| Compound | Space group | System | Method | Remark | Result | experiment |
|---|---|---|---|---|---|---|
| Sc2LuYO6 | R3, no. 146 | - | LDA | doubtful: it includes the strain energy of another functional's geometry | energy of mixing from YSc3O6 and YLu3O6 in the R3 structure 11.84 meV/atom | - |
| zincblende ZnTe | - | - | r²SCAN | - | volume 28.6 Å³ per atom | volume 28.08 Å³/atom (diffraction) |
| L10 PtPd | P4/mmm | Pb substituting for Pt, under -0.5% of biaxial strain in the (001) plane, 25% Pb | PBEsol | - | lattice constant a 2.738 Å; lattice constant c 4.095 Å; mean distance from the doped site to its 12 nearest neighbours 2.791 Å; change in volume per atom 4.550 % | - |
| Li4C2PN3(110) | Amm2, no. 38 | 6.0 Å thin film | PBE | - | electron affinity 1.75 eV | - |
| MgZn3Cd2O6 | Cm | - | PBE | - | density 5.485 g/cm³; mean distance to the nearest neighbour 2.029 Å; lattice constant a 12.45 Å; lattice constant b 3.389 Å; lattice constant c 8.010 Å; β of the conventional cell 104.2 ° | - |
| Zn2SeTe | P2, no. 3 | Br_Se (site 1 of 2), 1 out of 6 | PET-OMat-S+D3(BJ) (machine-learned potential) | - | substitution energy 0.20 eV | - |
| nickeline (NiAs) | P63/mmc, no. 194 | neutral Ni_As, 32-site supercell | r²SCAN | - | density of states within about 0.4 eV of the Fermi level 0.615 states/eV per atom | - |
| Mg2GeSiN4 | I-4, no. 82 | neutral Vac_Si, 40-site supercell | r²SCAN | - | mean outward shift of the defect site's first shell of neighbours 0.352 Å; largest shift of a host atom 0.359 Å | - |